Simulation summary

1. monoclinic Cu2MnFeS4 (Cm, no. 8): r²SCAN max. atomic moment 3.90 Bohr magnetons, volume magnetization μ0M 0.00 T, spin polarization ratio at the Fermi energy (absolute value) 0.0 %, energy change from FM to the most stable non-FM ordering -129 meV per magnetic atom
2. LiV2O4 (Fd-3m): r2SCAN+rVV10 max. atomic moment 1.16 Bohr magnetons, volume magnetization μ0M 0.51 T, spin polarization ratio at the Fermi energy (absolute value) 98 %, energy change from FM to the most stable non-FM ordering 6 meV per magnetic atom
3. monoclinic Tl7CuF9 (C2/m, no. 12): r²SCAN max. atomic moment 0.69 Bohr magnetons, volume magnetization μ0M 0.00 T, energy change from FM to the most stable non-FM ordering -89.1 meV per magnetic atom
4. LiScTl (P-6m2): r²SCAN max. atomic moment 0.21 Bohr magnetons, volume magnetization μ0M 0.06 T, spin polarization ratio at the Fermi energy (absolute value) 47 %, energy change from FM to the most stable non-FM ordering 7 meV per magnetic atom
5. orthorhombic MnPtO3 (Imm2, no. 44): r²SCAN max. atomic moment 4.26 Bohr magnetons, volume magnetization μ0M 0.00 T, spin polarization ratio at the Fermi energy (absolute value) 0.0 %
6. tetragonal Ba2Sr2Co2Fe2O9 (P4/mmm, no. 123): r²SCAN max. atomic moment 3.54 Bohr magnetons, volume magnetization μ0M 0.00 T
7. rhombohedral BaNiO2 (R-3m, no. 166): r2SCAN+U max. atomic moment 1.70 Bohr magnetons, volume magnetization μ0M 0.00 T, energy change from FM to the most stable non-FM ordering -1 meV per magnetic atom
8. rhombohedral Gd3HCO2 (R-3m, no. 166): r²SCAN (remark: the magnetic order is undecided) max. atomic moment 6.93 Bohr magnetons, volume magnetization μ0M 0.00 T, energy change from FM to the most stable non-FM ordering -2 meV per magnetic atom
9. CsMnO2 (I-42d): r²SCAN max. atomic moment 3.23 Bohr magnetons, volume magnetization μ0M 0.62 T, spin polarization ratio at the Fermi energy (absolute value) 100 %, energy change from FM to the most stable non-FM ordering 44 meV per magnetic atom
10. tetragonal TiFe4Al8 (I4/mmm, no. 139): r²SCAN max. atomic moment 1.88 Bohr magnetons, volume magnetization μ0M 0.38 T, spin polarization ratio at the Fermi energy (absolute value) 26 %
11. orthorhombic BeMnWBr7 (C2221, no. 20): r2SCAN+U+rVV10 max. atomic moment 4.52 Bohr magnetons, volume magnetization μ0M 0.00 T
12. cubic Fe5O8 (F-43m, no. 216): r²SCAN (remark: the magnetic order is undecided) max. atomic moment 3.72 Bohr magnetons, volume magnetization μ0M 0.32 T, spin polarization ratio at the Fermi energy (absolute value) 77 %, energy change from FM to the most stable non-FM ordering -203 meV per magnetic atom
13. double perovskite Sr2CuWO6: r2SCAN+rVV10 max. atomic moment 0.68 Bohr magnetons, volume magnetization μ0M 0.00 T, energy change from FM to the most stable non-FM ordering -27 meV per magnetic atom; vs expt.: ordered moment = 0.57 μB (for Cu, at 3 K, by neutron diffraction, on a powder)
14. Mn3SiO8 (Cmmm): r²SCAN max. atomic moment 2.45 Bohr magnetons, energy change from FM to the most stable non-FM ordering -37 meV per magnetic atom
15. triclinic Na2Bi2Fe3F17 (P-1, no. 2): r2SCAN+rVV10 max. atomic moment 3.97 Bohr magnetons, volume magnetization μ0M 0.00 T, energy change from FM to the most stable non-FM ordering -160 meV per magnetic atom
16. tetragonal Cs2MnCrCl6 (I4/mmm, no. 139): r2SCAN+U+rVV10 max. atomic moment 4.41 Bohr magnetons, volume magnetization μ0M 0.00 T, energy change from FM to the most stable non-FM ordering -3 meV per magnetic atom
17. tetragonal KLaFeO4 (P4/nmm, no. 129): r2SCAN+U max. atomic moment 3.08 Bohr magnetons, volume magnetization μ0M 0.00 T, energy change from FM to the most stable non-FM ordering -7 meV per magnetic atom
18. NaMnF3 (R3): r²SCAN max. atomic moment 4.20 Bohr magnetons, volume magnetization μ0M 0.66 T, energy change from FM to the most stable non-FM ordering -8 meV per magnetic atom
19. U2CrMn3 (Ama2): GGA-PBE max. atomic moment 0.59 Bohr magnetons, volume magnetization μ0M 0.05 T, spin polarization ratio at the Fermi energy (absolute value) 11 %, energy change from FM to the most stable non-FM ordering 6 meV per magnetic atom
20. monoclinic CrNiP2 (P21/m, no. 11): r²SCAN max. atomic moment 0.86 Bohr magnetons, volume magnetization μ0M 0.00 T, spin polarization ratio at the Fermi energy (absolute value) 0.0 %
21. orthorhombic PdIrF7 (Imma, no. 74): GGA-PBE max. atomic moment 0.88 Bohr magnetons, volume magnetization μ0M 0.00 T, spin polarization ratio at the Fermi energy (absolute value) 100 %, energy change from FM to the most stable non-FM ordering -10 meV per magnetic atom
22. RbInCrF4 (Cm): r²SCAN max. atomic moment 2.75 Bohr magnetons, volume magnetization μ0M 0.00 T, energy change from FM to the most stable non-FM ordering -71 meV per magnetic atom
23. triclinic MnO (P1, no. 1): r2SCAN+U max. atomic moment 3.96 Bohr magnetons, volume magnetization μ0M 0.21 T, energy change from FM to the most stable non-FM ordering -150 meV per magnetic atom; vs expt.: MnO (Fm-3m): ordered moment = 4.61 μB (for Mn, at 2 K, by neutron diffraction, on a powder)
24. monoclinic Cs3RbNi2O6 (Pm, no. 6): r2SCAN+U max. atomic moment 1.86 Bohr magnetons, volume magnetization μ0M 0.00 T, energy change from FM to the most stable non-FM ordering -293 meV per magnetic atom